Calculated properties

half-Heusler MnPtSb was studied in PBE, where its cell length a equals 6.229 Å, its crystallographic density Dx equals 10.22 g/cm^3, its avg. NN distance rNN equals 2.697 Å and its min. internuclear distance equals 2.697 Å. As measured, MnPtSb (F-43m) has a = 6.221 Å (295 K, powder X-ray diffraction) and a density of 10.38 g/cm³ (C1b, slowly cooled from 850 C, ordered).
A Ga-for-Si substitution (site 3 of 4) in Sn3Si5Ge8 in Pmm2 (1-in-10 replacement) was studied in PBE, where its cell length a equals 4.125 Å, its cell length b equals 8.191 Å, its unit cell dimension c equals 11.77 Å, its average distance from the dopant site to its 4 nearest neighbors equals 2.496 Å and its ΔV/V (per-atom volumes) equals 0.353 %.
Within PBE, a neutral Y vacancy in a sheet of Y2Se3 (35-atom cell) is found to have a thickness excluding van der Waals radii of 6.457 Å, a mean radial displacement of the defect's first coordination shell (positive outward) of -0.038 Å and a maximum displacement of a host atom from its unrelaxed position of 0.137 Å.
The (100) surface of V2SeS in Pmmn (6.4 Å thick) was studied in PBEsol, where its surface energy σ equals 1.12 J/m2.
Within PBEsol, the (111) surface of L12 Ni3Fe in Pm-3m (8.1 Å thick) (remark: doubtful) is found to have a spin polarization ratio near the Fermi energy of -64.78 %.
A B-for-O substitution (next to 1 Li and 2 Os) in LiOs2AgO6 in R32 (1-in-24 replacement) was studied in MACE-MPA-0 (machine-learned potential), where its ΔE_sub equals 2.34 eV.
Within GFN1-xTB (tight binding), 1T-TiS2 in P-3m1 (remark: doubtful: it relaxed to a cell whose proportions differ from the given one's by over 8%) is found to have an average DOS within approximately ±0.4 eV of the Fermi level of 0.575 states/eV per atom.
Within PBE, In3GaAs4 in P3m1 is found to have a ΔHf of -0.23 eV atom⁻¹.
The (11-20) surface of BaSi2 in P6/mmm (12.3 Å thick) was studied in r²SCAN, where its average DOS within approximately ±0.2 eV of the Fermi level equals 0.345 states/eV per atom.
The (110) surface of chalcopyrite CuAlS2 (7.5 Å thick) was studied in PBE, where its avg. NN distance rNN equals 2.240 Å, its geometric slab thickness excluding atomic radii equals 6.399 Å and its min. internuclear distance equals 2.174 Å.
Hf3ZrN4 in Cmmm (+0.75% biaxial epitaxial strain on (001), i.e. {110} referred to the cubic parent cell) was studied in PBEsol, where its cell length a equals 6.422 Å, its cell length b equals 9.083 Å and its unit cell dimension c equals 3.169 Å.
Within AM05, a neutral K vacancy defect in K2PtH6 in Fm-3m (36-atom simulation cell) is found to have a total spin magnetic moment of the cell of 1 μ_B and a largest single-site spin moment (m_max) of 0.042 μ_B.
Within LDA, the (010) surface of PtPdGe2 in Pmn21 (17.2 Å thick) (remark: doubtful: it includes the strain energy of another functional's geometry) is found to have a surface energy σ of 1.74 J/m2.
The (110) surface of InGaN2 in I-42d (6.8 Å thick) was studied in HSE06@PBE, where its E_vac − E_CBM equals 4.61 eV.
The (010) surface of YSc2AlN4 in Cm (6.3 Å thick) was studied in HSE06, where its ionization potential equals 4.22 eV.
A Sn-for-Bi substitution in InBi in P4/nmm (x_Sn = 25%) was studied in TPSS, where its average DOS within approximately ±0.4 eV of the Fermi level equals 0.457 states/eV per atom.